Simulation summary

With WC, we obtain for MnRuZn₄ [P4/mmm] a net magnetic moment of 0.45 μB per atom. With PBEsol+SOC, we obtain for Cd₂Ti₃ [R3̄m] (on the lattice of Ti3Al2) a net magnetic moment of 0.42 μB per atom. With vdW-DF2, we obtain for MnTe₄Zn₃ [P4̄2m] (+0.8% biaxial strain in the (110) plane) a net magnetic moment of 0.00 μB per atom. With DFT-r2SCAN, we obtain for TaIrCoAl [R3m] (-2% biaxial strain in the (110) plane) a net magnetic moment of 0.00 μB per atom. Calculations on Mn₂O₆Zr [P3̄1m] (at 10 GPa) with DFT (LDA) (remark: not the ground state) yield a net magnetic moment of 0.67 μB per atom. With rVV10, we obtain for antiperovskite Mn3PtN [Pm-3m] (remark: not the ground state) a net magnetic moment of 1.91 μB per atom. Calculations on CrF₆Rb [R3̄] with TASK yield a net magnetic moment of 0.12 μB per atom. With r2SCAN+rVV10, we obtain for ordered KVBr₂.₅Cl₀.₅ [Amm2] (on the lattice of Rb2V2Br5Cl) a net magnetic moment of 0.60 μB per atom. With DFT-PBEsol, we obtain for DyAlO3 [R-3c] a net magnetic moment of 1.00 μB per atom. With DFT-r2SCAN, we obtain for InPrSe₂ [Amm2] a net magnetic moment of 0.55 μB per atom. Calculations on HfSe₂Te₂V [P6̄m2] with rVV10+SOC yield a net magnetic moment of 0.19 μB per atom. With DFT-PBEsol, we obtain for NiPtAu2 [P2/m] a net magnetic moment of 0.10 μB per atom. Calculations on L21 MnRh₂Sb with DFT-PBEsol yield a net magnetic moment of 1.18 μB per atom. With DFT (LDA), we obtain for B2 MnNi [Pm3̄m] a net magnetic moment of 2.08 μB per atom. In experiments on Co2MnSi (Fm-3m), the net moment is 1.24 μB/atom (at 5 K, by SQUID magnetometry, on a polycrystal). Calculations on Heusler Co₂MnSi [Fm3̄m] with LAK yield a net magnetic moment of 1.25 μB per atom. With r2SCAN+rVV10, we obtain for O₆TaTiV [P4₂nm] a net magnetic moment of 0.22 μB per atom. With DFT-r2SCAN, we obtain for AlFe₃V₂ [P4/mmm] a net magnetic moment of 0.17 μB per atom. With DFT-r2SCAN, we obtain for CrO₂V [R3̄m] (remark: not the ground state; doubtful: it relaxed to a cell whose proportions differ from the given one's by over 8%) a net magnetic moment of 1.48 μB per atom. With rMS-RPBEl, we obtain for TaNi [P4/mmm] (on the lattice of TaPd) a net magnetic moment of 0.06 μB per atom. Calculations on copper(I) fluoride [I4/mmm] with rVV10 yield a net magnetic moment of 0.05 μB per atom. Calculations on Al₂Fe₃Sn [P4/mmm] (on the lattice of Fe3GaAl2) with DFT-r2SCAN (remark: doubtful: it relaxed to a cell whose proportions differ from the given one's by over 8%) yield a net magnetic moment of 0.88 μB per atom. Calculations on In2CuO4 [P4/ncc] (on the lattice of Bi2CuO4) with DFT-HSE06 yield a net magnetic moment of 0.14 μB per atom. Calculations on Bi₂BrO₄Tm [P4/mmm] (+1.5% biaxial strain in the (001) plane) with DFT-PBEsol yield a net magnetic moment of 0.25 μB per atom. With rMGGAC, we obtain for FeIrRhW [I4̄m2] a net magnetic moment of 0.72 μB per atom. Calculations on Gd₃O₁₂Sc₃Te [R3] with SOGGA11 (remark: doubtful: it relaxed to a cell whose proportions differ from the given one's by over 8%) yield a net magnetic moment of 1.11 μB per atom. Calculations on Cs2SrMnI6 [Fm-3m] with HSEsol yield a net magnetic moment of 0.50 μB per atom. Calculations on Co₅MnPd₂ [I4/mmm] with DFT-r2SCAN yield a net magnetic moment of 1.76 μB per atom. Experimentally, unstrained CoFeMnSn (F-43m) has a saturation moment per atom of 1.025 μB (5 K, SQUID-VSM magnetometry). Calculations on CoFeMnSn [Pmmm] (on the lattice of MnCoRuSn) with WC yield a net magnetic moment of 1.29 μB per atom. Calculations on Hf₂IrMn₃ [R3̄m] with WC (remark: not the ground state) yield a net magnetic moment of 0.90 μB per atom. Calculations on Al₂Co [Fm3̄m] (on the lattice of PtAl2) with DFT-PBEsol yield a net magnetic moment of 0.00 μB per atom. Calculations on HfO₄V₂ [I4₁/amd] with r2SCAN+D3(BJ) yield a net magnetic moment of 0.00 μB per atom. With BEEF-vdW, we obtain for Fe₂MoRh [I4/mmm] (remark: doubtful) a net magnetic moment of 0.88 μB per atom.